Calculated properties

* Rb₂NaLuF₆ (Fm3̄m): r2SCAN high-frequency dielectric constant 2.07, wavenumber of the lowest optical phonon at the Γ point -19 cm-1, frequency of the highest optical mode at the Γ point (LO–TO splitting included) 512 cm-1
* Na₂MgSnTe₄ (I4̄2m): r2SCAN high-frequency dielectric constant 7.45
* Pb2SnClF5 (Cm): r2SCAN high-frequency dielectric constant 3.91
* beta-Ca2SiO4 (P21/c): r2SCAN high-frequency dielectric constant 3.10, frequency of the lowest-lying optical mode 101 cm-1, frequency of the highest optical mode at the Γ point (LO–TO splitting included) 1059 cm-1, inverse effective dielectric constant (1/ε∞ − 1/ε_0) 0.240
* Rb₂W₄O₁₃ (P6): r2SCAN high-frequency dielectric constant 4.43, wavenumber of the lowest optical phonon at the Γ point 33 cm-1, frequency of the highest optical mode at the Γ point (LO–TO splitting included) 990 cm-1, average frequency ω_avg of the polar lattice vibrations 110 cm-1
* BaCaF₄ (Cmc2₁): r2SCAN high-frequency dielectric constant 2.18, wavenumber of the lowest optical phonon at the Γ point 68 cm-1, frequency of the highest optical mode at the Γ point (LO–TO splitting included) 511 cm-1, average frequency ω_avg of the polar lattice vibrations 105 cm-1
* α-trisodium phosphate: r2SCAN high-frequency dielectric constant 2.28, wavenumber of the lowest optical phonon at the Γ point 38 cm-1, frequency of the highest optical mode at the Γ point (LO–TO splitting included) 1112 cm-1
* Lu2Si2O7 (Fd-3m): r2SCAN high-frequency dielectric constant 3.82, wavenumber of the lowest optical phonon at the Γ point 43 cm-1, frequency of the highest optical mode at the Γ point (LO–TO splitting included) 811 cm-1, average frequency ω_avg of the polar lattice vibrations 190 cm-1
* Sr₄BiSbO (I4mm): r2SCAN high-frequency dielectric constant 7.58, wavenumber of the lowest optical phonon at the Γ point 60 cm-1, frequency of the highest optical mode at the Γ point (LO–TO splitting included) 323 cm-1, average frequency ω_avg of the polar lattice vibrations 100 cm-1
* HfMo₂O₈ (hafnium molybdate) (P3̄m1): r2SCAN high-frequency dielectric constant 3.53, wavenumber of the lowest optical phonon at the Γ point 38 cm-1, frequency of the highest optical mode at the Γ point (LO–TO splitting included) 1024 cm-1
* Hf₂ZrSe₆ (P3̄1m): r2SCAN high-frequency dielectric constant 9.15, frequency of the lowest-lying optical mode 55 cm-1, frequency of the highest optical mode at the Γ point (LO–TO splitting included) 241 cm-1, largest principal refractive index 3.34, maximum principal-axis Born charge Z* for Zr 7.22 e
* Cd(OCN)2 (P-3m1): r2SCAN high-frequency dielectric constant 2.67
* ZrCl₄ (zirconium tetrachloride) (C2/m): r2SCAN high-frequency dielectric constant 3.65
* Na₂TiO₃ (C2/m): HSE06 high-frequency dielectric constant 3.36, wavenumber of the lowest optical phonon at the Γ point 62 cm-1, frequency of the highest optical mode at the Γ point (LO–TO splitting included) 871 cm-1, Δn(0) 6.73, wavenumber of the lowest infrared-active vibration 62 cm-1
* TiWO₂F₆ (Amm2): r2SCAN high-frequency dielectric constant 3.32
* SbSeI (antimony selenoiodide) (P3m1): r2SCAN high-frequency dielectric constant 11.22
* AgReO4 (I41/a): r2SCAN high-frequency dielectric constant 4.28, frequency of the lowest-lying optical mode 65 cm-1, frequency of the highest optical mode at the Γ point (LO–TO splitting included) 958 cm-1, wavenumber span over which the real part of the dielectric function ε1 is negative, within 770 to 1250 cm⁻¹ 51 cm-1
* CsNbWO₆ (Cc): r2SCAN high-frequency dielectric constant 4.65, wavenumber of the lowest optical phonon at the Γ point 39 cm-1, frequency of the highest optical mode at the Γ point (LO–TO splitting included) 963 cm-1, average frequency ω_avg of the polar lattice vibrations 91 cm-1
* Rb2TiO3 (P21/m): r2SCAN high-frequency dielectric constant 3.13, wavenumber of the lowest optical phonon at the Γ point 40 cm-1, frequency of the highest optical mode at the Γ point (LO–TO splitting included) 816 cm-1
* Na2MgSiS4 (I-4): r2SCAN high-frequency dielectric constant 3.65, wavenumber of the lowest optical phonon at the Γ point 79 cm-1, frequency of the highest optical mode at the Γ point (LO–TO splitting included) 561 cm-1, average frequency ω_avg of the polar lattice vibrations 118 cm-1
* BaGe₂As₂ (P4₂mc): r2SCAN high-frequency dielectric constant 12.38, wavenumber of the lowest optical phonon at the Γ point 48 cm-1, frequency of the highest optical mode at the Γ point (LO–TO splitting included) 272 cm-1
* thallium indium disulfide-III: r2SCAN high-frequency dielectric constant 8.79, wavenumber of the lowest optical phonon at the Γ point 33 cm-1, frequency of the highest optical mode at the Γ point (LO–TO splitting included) 289 cm-1, average frequency ω_avg of the polar lattice vibrations 66 cm-1 [measured: TlInS2 (C2/c): electronic permittivity = 6.55 (in the basal plane, 300 K, Wemple-DiDomenico fit to the visible and near-infrared index)]
* Na2HgO2 (I4/mmm): r2SCAN high-frequency dielectric constant 3.45, frequency of the lowest-lying optical mode 111 cm-1, frequency of the highest optical mode at the Γ point (LO–TO splitting included) 708 cm-1, vibrational frequency of sodium moving in phase with its own copies 199 cm-1
* Nd2Zr2O7 (Fd-3m): r2SCAN high-frequency dielectric constant 4.44, wavenumber of the lowest optical phonon at the Γ point 45 cm-1, frequency of the highest optical mode at the Γ point (LO–TO splitting included) 752 cm-1, average frequency ω_avg of the polar lattice vibrations 149 cm-1